First-principles data

| compound | space group | case | theory | volume [Å³ per atom] | experimental value |
|---|---|---|---|---|---|
| LiTaF6 (lithium tantalum fluoride) | #148 | - | DFT (PBE) | 15.7 | - |
| NbZr2TiN4 (niobium zirconium titanium nitride) | #123 | - | PET-OMat-S (machine-learned potential) | 11.3 | - |
| BeCu2S2 | I4/mmm | - | DFT (PBEsol) | 14.0 | - |
| Pd3Cu3Sn2 | P-6m2 | - | MACE-MPA-0 (machine-learned potential) | 15.6 | - |
| B2 N1 P1 | #156 | -0.75% biaxial strain parallel to (0001) | PET-OMat-S (machine-learned potential) | 8.7 | - |
| Ta2CuAl intermetallic | #123 | - | DFT (r2SCAN) | 15.7 | - |
| rock-salt LaSb | Fm-3m | - | PET-OMAD-S (machine-learned potential) | 34.1 | volume = 33.93 Å³/atom (diffraction) |
| ordered Sc0.5In0.5N | #160 | uniaxially strained by +1.5% along [11-20] | PET-OMat-S (machine-learned potential) | 15.4 | - |
| HfOs intermetallic | #221 | - | rev-vdW-DF2 | 17.0 | volume = 16.99 Å³/atom (diffraction) |
| zinc-blende InP | F-43m | +0.75% biaxial strain in the (001) plane | RPBE | 27.3 | unstrained InP (F-43m): volume = 25.27 Å³/atom (diffraction) |
| Al2 As1 In1 P2 | #156 | - | PET-OMat-S (machine-learned potential) | 23.5 | - |
| NaCl-type SrS | - | - | DFT (PBE) | 27.9 | volume = 27.27 Å³/atom (diffraction) |
| B2 YZn | Pm-3m | - | MACE-MPA-0 (machine-learned potential) | 22.9 | volume = 22.56 Å³/atom (diffraction) |
| kotulskite (PdTe) | P63/mmc | - | DFT (PBEsol) | 21.0 | volume = 21.17 Å³/atom (diffraction) |
| α-MoB2 | P6/mmm | at 5 GPa | DFT (PBEsol) | 8.5 | MoB2 (P6/mmm) at ambient pressure: volume = 8.36 Å³/atom (diffraction) |
| NbVIr6 | Fm-3m | - | DFT (PBEsol) | 14.2 | - |